compound  space group  system  method  remark  highest phonon wavenumber at q = 0 (without LO–TO splitting) [cm⁻¹]  experiment
rhombohedral ordered Sc$_{0.5}$Al$_{0.5}$N  No. 166  at p = 5 GPa  PET-OMAD-S (machine-learned potential)  without LO-TO splitting  682  -
FeSi2  Fm-3m  +0.5% biaxial strain in the (111) plane  DFT-LDA  without LO-TO splitting  329  -
orthorhombic Zn$_4$ScSr  No. 47  at the lattice parameters of CaScZn$_4$  PET-OMat-S (machine-learned potential)  without LO-TO splitting  234  -
MgHgSe2  I-42d  -1% uniaxial strain along [001]  hybrid DFT (HSE06)  without LO-TO splitting  284  -
triclinic ordered InAl$_{0.5}$Ga$_{0.5}$S$_3$  No. 1  -  PET-MAD-S 1.6 (machine-learned potential)  without LO-TO splitting  489  -
monoclinic ordered CdSiP$_{1.5}$Sb$_{0.5}$  No. 5  -  DFT (PBEsol)  without LO-TO splitting  465  -
orthorhombic PtIrLa  No. 74  -  DFT (PBEsol)  without LO-TO splitting  209  -
hexagonal zirconium monoxide  -  -  DFT (PBEsol)  without LO-TO splitting  534  -
tetragonal Mo$_5$W$_2$Zr  No. 139  at the lattice parameters of TaW$_2$Mo$_5$  hybrid DFT (HSE06)  without LO-TO splitting  283  -
Rh2In2Sn  P-3m1  +1.5% biaxial strain in the (0001) plane  DFT (PBEsol)  without LO-TO splitting  203  -
cubic Ir$_4$ZrMg$_3$  No. 229  -  DFT (PBEsol)  without LO-TO splitting  340  -
orthorhombic ordered In$_{0.4}$Al$_{0.6}$As$_{0.6}$P$_{0.4}$  No. 44  at p = 6 GPa  DFT (PBEsol)  without LO-TO splitting  438  -
trigonal In$_6$N$_5$As  No. 157  -  DFT (r2SCAN)  without LO-TO splitting  566  -
27R-silicon carbide  -  +1.5% axial strain in the [1-100] direction  MEAM (force field)  without LO-TO splitting  1197  unstrained SiC (3C (zinc blende), F-43m): highest zone-centre phonon 797.5 cm⁻¹ (292 K, FTIR reflectance)
Cs2AgBr  P4/mmm  -  DFT (PBEsol)  without LO-TO splitting  74  -
orthorhombic Ir$_5$Ru  No. 65  -  hybrid DFT (HSE06)  without LO-TO splitting  231  -